Simulation summary

formula; space group; case; theory; volume [Å³ per atom]; measured
La3Al; Pm-3m; -; PBEsol; 29; -
epsilon-tantalum nitride; P-62m, #189; -; r²SCAN; 11; volume = 11.34 Å³/atom (diffraction)
Cu2ZnSiSe2Te2; Fmm2; -1% uniaxial strain along [001]; LDA+U; 23; -
2H-niobium disulfide; -; ε_biax = -1.2% in the (0001) plane; HSE06+D3(BJ); 17; -
Sc4Au3In; R-3m; at 4.5 GPa; LDA; 18; -
GaAl4N2P3; I-4m2; -; LDA; 15; -
CaAl2Te2Se2; Pnc2; -; PBEsol; 27; -
Ti2CoAl3; R-3m; at 4 GPa; HSE06; 14; -
cubic mercury telluride; F-43m, #216; ε_biax = +2.4% in the (001) plane; PBEsol; 35; unstrained HgTe (F-43m): volume = 33.50 Å³/atom (diffraction)
HfMoC; Fmmm; -; optB88-vdW; 13; -
InScCu2S3Te; P1, #1; -; PET-OMat-S (machine-learned potential); 23; -
Li2Al; Cmmm; -; HISS; 16; -